{"formula": "(11-20)-oriented HSSc surface", "sg": "#187", "case": "film 5.2 angstroms in thickness", "xc": "HSE03", "theoretical lowest direct bandgap [eV]": 1.607}
{"formula": "(100)-oriented CdMg2S2Se surface", "sg": "#36", "case": "film 6.2 angstroms in thickness", "xc": "HISS", "theoretical lowest direct bandgap [eV]": 4.107}
{"formula": "Bi2O3 (bismuth trioxide)", "sg": "#60", "case": "(010) facet, film 7.8 angstroms in thickness", "experimental value": "bulk Bi2O3 (β, tetragonal, P-421c): band gap = 2.58 eV", "xc": "DFT-PBEsol", "theoretical lowest direct bandgap [eV]": 2.530}
{"formula": "(11-20)-oriented Li2Se2Sr surface", "sg": "#164", "case": "film 10.7 angstroms in thickness", "xc": "HSE12s", "theoretical lowest direct bandgap [eV]": 3.533}
{"formula": "CuS3ScSn", "sg": "#36", "xc": "DFT-HSE06", "theoretical lowest direct bandgap [eV]": 2.194}
{"formula": "(100)-oriented BeHgS2 surface", "sg": "#33", "case": "film 16.0 angstroms in thickness", "xc": "TM", "theoretical lowest direct bandgap [eV]": 1.896}
{"formula": "(001)-oriented rock-salt strontium monosulfide surface", "sg": "#225", "case": "film 9.0 angstroms in thickness", "experimental value": "bulk SrS (NaCl type, Fm-3m): smallest direct gap = 4.83 eV (single crystal, 2 K, direct gap at X point)", "xc": "DFT-HSE06", "theoretical lowest direct bandgap [eV]": 3.601}
{"formula": "(10-11)-oriented O6SnTi2 surface", "sg": "#162", "case": "film 12.4 angstroms in thickness", "xc": "DFT (LDA)", "theoretical lowest direct bandgap [eV]": 2.306}
{"formula": "(100)-oriented As4Cd2GeSn surface", "sg": "#82", "case": "film 15.1 angstroms in thickness", "xc": "DFT-PBEsol", "theoretical lowest direct bandgap [eV]": 0.609}
{"formula": "Be2SeTe", "sg": "I-42d", "case": "(110) surface, 11.4 Å film", "xc": "GLLB-SC", "theoretical lowest direct bandgap [eV]": 3.860}
{"formula": "Cu2SiSe3", "sg": "Cmc21", "case": "(100) surface, 17.2 Å film", "xc": "HISS", "theoretical lowest direct bandgap [eV]": 2.529}
{"formula": "Bi2CaF8", "case": "film with its surfaces parallel to the (100) planes, ≈8-Å-thick layer with the outermost F substituted by H, indices in the ordered crystal's lattice basis", "xc": "DFT-PBEsol", "theoretical lowest direct bandgap [eV]": 3.017}
{"formula": "(100)-oriented CaSrTe4 surface", "sg": "#125", "case": "film 10.3 angstroms in thickness", "xc": "sX-LDA", "theoretical lowest direct bandgap [eV]": 1.508}
{"formula": "(100)-oriented CaC2-type barium dioxide surface", "case": "film 9.4 angstroms in thickness", "xc": "DFT-r2SCAN", "theoretical lowest direct bandgap [eV]": 1.924}
{"formula": "RuSbAs", "sg": "P21/c", "xc": "TM", "theoretical lowest direct bandgap [eV]": 0.570}
{"formula": "(100)-oriented CoSnY surface", "sg": "#62", "case": "film 3.6 angstroms in thickness", "xc": "EV93", "remark": "doubtful: the gap is so narrow that the bands may be crossed or inverted", "theoretical lowest direct bandgap [eV]": 0.364}
{"formula": "(010)-oriented AsB3PSb surface", "sg": "#8", "case": "film 8.5 angstroms in thickness", "xc": "DFT (LDA)", "theoretical lowest direct bandgap [eV]": 0.696}
{"formula": "YAlO3 (yttrium monoaluminate)", "case": "film with its surfaces parallel to the (010) planes, ≈11-Å-thick layer with the outermost O substituted by Se, indices in the ordered crystal's lattice basis", "xc": "optB86b-vdW", "theoretical lowest direct bandgap [eV]": 0.821}
{"formula": "(100)-oriented CuGaO3SSr2 surface", "sg": "#129", "case": "film 7.7 angstroms in thickness", "experimental value": "bulk CuGaO3SSr2 (P4/nmm): band gap = 2.43 eV (powder, diffuse reflectance)", "xc": "DFT-HSE06", "theoretical lowest direct bandgap [eV]": 1.228}
{"formula": "(110)-oriented Cu2HfS3 surface", "sg": "#12", "case": "film 7.2 angstroms in thickness", "xc": "DFT-PBEsol", "theoretical lowest direct bandgap [eV]": 1.057}
{"formula": "(11-20)-oriented AlBiS2 surface", "sg": "#166", "case": "film 10.5 angstroms in thickness", "xc": "DFT-r2SCAN", "theoretical lowest direct bandgap [eV]": 0.976}
{"formula": "Ba2Si3O8 (dibarium trisilicate)", "sg": "#14", "xc": "HSEsol", "theoretical lowest direct bandgap [eV]": 6.193}
{"formula": "SnS", "sg": "I4/m", "case": "(100) surface, 5.5 Å film", "experimental value": "bulk SnS (orthorhombic, Pnma): smallest direct gap = 1.3 eV", "xc": "DFT-r2SCAN", "theoretical lowest direct bandgap [eV]": 1.671}
{"formula": "(010)-oriented AlSbTe3 surface", "sg": "#11", "case": "film 6.1 angstroms in thickness", "xc": "DFT (LDA)", "theoretical lowest direct bandgap [eV]": 0.903}